| Compound | Symmetry | System | Theory | Remark | Result | experiment |
|---|---|---|---|---|---|---|
| trigonal Ag3FrS2 | P-3m1 | - | HSE06 | - | computed smallest direct gap 3.245 eV | - |
| tetragonal KRb2CsH4 | P4/mmm | - | PBEsol | - | electron band mass 0.51 m_0 | - |
| MgZnSe2 | Pmn21 | - | SevenNet-0 (machine-learned potential) | - | S-wave velocity of the polycrystalline material 1.879 km/s; Debye temperature ΘD from the average sound velocity 211.6 K | - |
| rutile-type ZrO2 | P42/mnm | - | r²SCAN | - | lattice constant a 4.870 Å; unit-cell parameter c 3.260 Å; crystal density 5.293 g/cc; average nearest-neighbor distance 2.106 Å; mean bond length at the Zr site for 6-fold coordination 2.108 Å | ZrO2 (phase not stated): density 6.1 g/cm³ (ceramic, hot isostatically pressed) |
| rhombohedral BiLuO3 | R-3 | at a pressure of 8 GPa | PBEsol | - | ε(0) 23 | - |
| trigonal IrCuK2H6 | P-3m1 | +1% isotropic strain within the (0001) plane | DD-r2SCANH | - | computed smallest direct gap 4.526 eV | - |
| orthorhombic GeSiO4 | C2221 | - | PBEsol | without LO-TO splitting | highest optical phonon frequency at Γ 1089 cm-1 | - |
| tetragonal Al2SrS4 | I422 | - | LDA | - | computed band gap 3.6 eV | - |
| TeO2 | Fdd2 | -1% uniaxial strain along [010] | r²SCAN | - | computed band gap 3.5 eV | unstrained TeO2 (P41212): optical gap 3.5 eV |
| Mg5Au | P4/mmm | - | MACE-MPA-0 (machine-learned potential) | - | frequency of the lowest Γ-point optical mode (negative values denote imaginary frequencies) 70.67 cm-1 | - |
| rhombohedral AuNa3C4N4 | R3c | - | HSE06 | - | computed band gap 5.6 eV | - |
| tetragonal Nb2HfN | P4/nmm | +3% isotropic strain within the (001) plane | PET-MAD-S 1.6 (machine-learned potential) | - | cell volume per atom 15 A^3/atom | - |
| orthorhombic CrC | Cmcm | - | PET-OMat-S (machine-learned potential) | - | formation energy per atom 0.3 eV per atom | - |
| hexagonal WCoP2 | P63/mmc | - | HSE06 | - | cell volume per atom 13 A^3/atom | - |
| triclinic Al2Ag2Se2TeS | P1 | at a pressure of 2 GPa | HSE06 | - | computed smallest direct gap 2.421 eV | - |
| orthorhombic ZnHg3Te4 | Amm2 | - | PBEsol | - | formation energy per atom -0.2 eV per atom | - |
| cubic Pt6Mg2C | Fm-3m | - | HSE06 | - | cell volume per atom 14 A^3/atom | - |
| tetragonal SnAgBaNaS4 | I-4 | at a pressure of 3 GPa | HSE06 | - | computed smallest direct gap 2.853 eV | - |
| hexagonal ZnSc2C | P63/mmc | - | HSEsol | - | N(E) within ~0.2 eV of EF 0.625 states/eV per atom | - |
| trigonal InAu2LaO4 | P-3m1 | - | r²SCAN | - | formation energy per atom -1.7 eV per atom | - |
| monoclinic Ta2GeSi3 | Cm | - | r²SCAN | - | cell volume per atom 15 A^3/atom | - |
| Cu3Au-type Zn3Ti | - | - | PET-OMAD-S (machine-learned potential) | - | cell volume per atom 14 A^3/atom | volume 15.20 Å³/atom (diffraction) |
| trigonal Al3GaN2P2 | P3m1 | +4.5% isotropic strain within the (0001) plane | vdW-DF2 | - | frequency of the lowest Γ-point optical mode (negative values denote imaginary frequencies) 91.92 cm-1 | - |
| rhombohedral Zn3Mg2STe4 | R3m | - | r2SCAN+D3(BJ)-ATM | doubtful: it includes the strain energy of another functional's geometry | formation energy per atom -0.8 eV per atom | - |
| triclinic Ge4RuP4 | P1 | biaxially strained by +3% in the (001) plane, cell otherwise fixed | HSE06 | without LO-TO splitting | highest optical phonon frequency at Γ 402 cm-1 | - |
| rhombohedral SnPbO3 | R-3 | at a pressure of 3 GPa | r²SCAN | - | ε(0) 12 | SnPbO3 (phase not stated) at ambient pressure: static permittivity 12 (ceramic, 293 K, at 1 MHz, high dielectric loss) |
| tetragonal TiRu5Si4 | P4/mmm | - | TM | - | cell volume per atom 13 A^3/atom | - |
| orthorhombic Ag2CaGeS4 | I222 | - | PET-OMat-S (machine-learned potential) | - | frequency of the lowest Γ-point optical mode (negative values denote imaginary frequencies) 28.65 cm-1 | - |
| hexagonal ZnNb4C2S | P-6m2 | - | r2SCAN+SOC | - | formation energy per atom -0.7 eV per atom | - |
| trigonal Al2InP2As | P3m1 | - | r²SCAN | - | crystal density 3.688 g/cc; average nearest-neighbor distance 2.402 Å; lattice constant a 4.018 Å; unit-cell parameter c 9.842 Å; mean bond length between the In site and its 4 nearest neighbours 2.537 Å | - |
| orthorhombic GeSi5C2 | Pmm2 | - | PBEsol | without LO-TO splitting | highest optical phonon frequency at Γ 647 cm-1 | - |
| Y2AuCuGe2 | P3m1 | - | r²SCAN | - | N(E) within ~0.2 eV of EF 0.254 states/eV per atom | - |